Task: estimate the rev-vdW-DF2 result for hexagonal BeN2Si (P-6m2, #187).
Answer: V/N 9.6 Å³ per atom
In the lab, BeN2Si (Pna21) shows a volume of 8.36 Å³/atom (diffraction).

Task: estimate the r2SCAN result for B2 RuV.
Answer: V/N 13.4 Å³ per atom
In experiments on it, the volume is 13.50 Å³/atom (diffraction).

Q: What does PBE+D3(BJ)+U give for cubic ordered MgSe0.75S0.25 (P-43m, #215)?
A: The V/N is 24.9 Å³ per atom.

Q: What does PET-MAD-S 1.6 (machine-learned potential) give for rhombohedral ordered Hf0.5Zr0.5C (R-3m, #166)?
A: The V/N is 12.8 Å³ per atom.

Q: What does PBEsol give for orthorhombic B4OsRu (Pmm2, #25) (-2% biaxial strain in the (001) plane)?
A: The V/N is 8.7 Å³ per atom.

Task: estimate the PBEsol result for orthorhombic Fe3Ni5Pt4 (Amm2, #38) (+3% biaxial strain in the (010) plane).
Answer: V/N 12.8 Å³ per atom

Task: estimate the SevenNet-0 (machine-learned potential) result for tetragonal LuPrSn6 (P4/mmm, #123) (-0.8% biaxial strain in the (001) plane).
Answer: V/N 26.6 Å³ per atom

Task: estimate the PBE+U result for orthorhombic K2O18VW5 (Cmmm, #65).
Answer: V/N 14.4 Å³ per atom

Task: estimate the rev-vdW-DF2 result for ZrPtS4 (P2/m) (-1% biaxial strain in the (100) plane).
Answer: V/N 20.1 Å³ per atom

Task: estimate the PBE+D3(BJ) result for 2H-InSe (P6_3/mmc, #194) (at 2 GPa).
Answer: V/N 27.8 Å³ per atom

Task: estimate the GFN1-xTB (tight binding) result for trigonal MoS8WZr2 (P3m1, #156) (+1.5% uniaxial strain along [1-100]) (remark: doubtful: it relaxed to a cell whose proportions differ from the given one's by over 8%).
Answer: V/N 19.4 Å³ per atom

Q: What does SevenNet-0+D3(BJ) (machine-learned potential) give for W2S3Se (P-3m1) (-1.2% biaxial strain in the (0001) plane)?
A: The V/N is 17.8 Å³ per atom.

Task: estimate the PET-OMat-S (machine-learned potential) result for tetragonal Co3Mn3Pt2 (P4mm, #99) (-2.4% uniaxial strain along [110]) (remark: not the ground state).
Answer: V/N 13.0 Å³ per atom

Q: What does PBE+D3(BJ) give for trigonal SSeTe2Zr2 (P3m1, #156) (+1% uniaxial strain along [1-100])?
A: The V/N is 26.2 Å³ per atom.

Task: estimate the PBE result for trigonal AlGaNSb (P3m1, #156).
Answer: V/N 18.4 Å³ per atom

Task: estimate the PBE+D3 result for Rb5PI2 (P4/mmm) (at 1 GPa).
Answer: V/N 48.6 Å³ per atom

Q: What does PBEsol give for ZrMoSi (P-62m)?
A: The V/N is 16.4 Å³ per atom.

Q: What does PBE give for monoclinic N3NbTa5 (Cm, #8)?
A: The V/N is 13.5 Å³ per atom.

Task: estimate the non-SCC DFTB (tight binding) result for α-cristobalite SiO2 (P41212) (+2% uniaxial strain along [001]).
Answer: V/N 13.9 Å³ per atom
Experiment gives unstrained SiO2 (P41212) a volume of 14.36 Å³/atom (301 K, diffraction).

Q: What does AM05 give for hexagonal InNi2 (P6_3/mmc, #194) (at 6 GPa)?
A: The V/N is 13.2 Å³ per atom.
When InNi2 (P63/mmc) at ambient pressure is measured, the volume is 12.97 Å³/atom (diffraction).

Task: estimate the PBEsol result for rhombohedral Hf3Nb3Si2 (R32, #155).
Answer: V/N 17.5 Å³ per atom

Task: estimate the PET-OMat-S (machine-learned potential) result for PdCo5 (P-6m2).
Answer: V/N 11.7 Å³ per atom

Q: What does SevenNet-l3i5+D3(BJ) (machine-learned potential) give for trigonal BiGaO4 (P3_121, #152)?
A: The V/N is 15.1 Å³ per atom.

Q: What does MACE-MPA-0 (machine-learned potential) give for NbW3C4 (Imm2) (-3% biaxial strain in the (100) plane)?
A: The V/N is 10.2 Å³ per atom.